Computed values

| crystal | system | functional | calculated band gap [eV] | experiment |
|---|---|---|---|---|
| laffittite (AgHgAsS3) | (010) in-plane biaxial strain of +1.6%, no out-of-plane cell relaxation | PBE | 1.18 | unstrained AgHgAsS3 (Cc): optical gap 1.9 eV (at an unstated temperature) |